Simulation summary

GGA-PBEsol gives Pt5IrWTa (Amm2, orthorhombic) a volume of 15.1 Å³/atom.

TM predicts that In7P2As4Sb (R3m, rhombohedral) (at 4 GPa) has a volume of 26.5 Å³/atom.

GGA-PBEsol predicts that In4Y2O9 (Cm, monoclinic) (-1% biaxial strain in the (001) plane) has a volume of 12.6 Å³/atom.

r²SCAN predicts that Sn3Ge12Si (R3m) has a volume of 24.9 Å³/atom.

HSE12s predicts that Cd2Pt3Fe (P4/mmm, tetragonal) has a volume of 16.2 Å³/atom.

GGA-PBEsol predicts that BiTi2 (I4/mmm, tetragonal) (at 4 GPa) has a volume of 18.9 Å³/atom.

r²SCAN+rVV10 gives C6H8N2O3 (C2/c, monoclinic) (at 3 GPa) a volume of 7.6 Å³/atom. When C6H8N2O3 (C2/c) at ambient pressure is measured, the volume is 9.15 Å³/atom (120 K, diffraction).

rev-vdW-DF2 predicts that Zr3S2Te2Se2 (P1) (P1 order with 67% unlike pairs) has a volume of 26.5 Å³/atom.

r²SCAN+D3(BJ) predicts that TaHfS2Se2 (C2/m, monoclinic) (-0.75% biaxial strain in the (100) plane) has a volume of 21.9 Å³/atom.

GGA-PBEsol predicts that CoMnTi6 (I4/mmm, tetragonal) (at 4.5 GPa) has a volume of 14.1 Å³/atom.

SevenNet-0 (machine-learned potential) predicts that Fe4PtNi5 (C2/m) has a volume of 11.7 Å³/atom.

HSE predicts that Sn6AuAg2Ni3Pd3 (R3, rhombohedral) (-2% biaxial strain in the (10-10) plane) has a volume of 17.6 Å³/atom.

r²SCAN gives LaNi2Ge2 (I4/mmm) a volume of 17.3 Å³/atom.

PET-OMAD-S (machine-learned potential) gives barium hexafluoronickelate(IV) (R-3m, rhombohedral) a volume of 13.4 Å³/atom.

SCAN+rVV10 predicts that Mg2PbSe2Te (P3m1, trigonal) has a volume of 24.8 Å³/atom.

GGA-PBEsol predicts that GaAlSc5N7 (R3m, rhombohedral) (-0.5% biaxial strain in the (0001) plane) has a volume of 10.5 Å³/atom.

PET-OMat-S (machine-learned potential) predicts that Al4CuCo2Ru (I4/mmm, tetragonal) (-1.5% biaxial strain in the (001) plane) has a volume of 12.4 Å³/atom.

MACE-MPA-0 (machine-learned potential) gives Ga2Pd4CdMg (P4/mmm, tetragonal) a volume of 15.8 Å³/atom.

HSE gives phi-In2Ag (I4/mcm, tetragonal) (+1.5% uniaxial strain along [110]) a volume of 22.7 Å³/atom. Measurements on unstrained In2Ag (I4/mcm) find a volume of 22.17 Å³/atom (diffraction).

GGA-PBEsol predicts that WCrN2 (Pmm2, orthorhombic) has a volume of 9.0 Å³/atom.

GGA-PBEsol gives CuRuMg2 (P4/mmm, tetragonal) (+1% biaxial strain in the (110) plane) a volume of 14.9 Å³/atom.

rev-vdW-DF2 predicts that CrSb2Se6 (R3) has a volume of 25.9 Å³/atom.

r²SCAN predicts that RhCdF6 (R-3, rhombohedral) has a volume of 13.6 Å³/atom.

r²SCAN gives Pb3SrTa2S9 (P-3m1) a volume of 27.6 Å³/atom.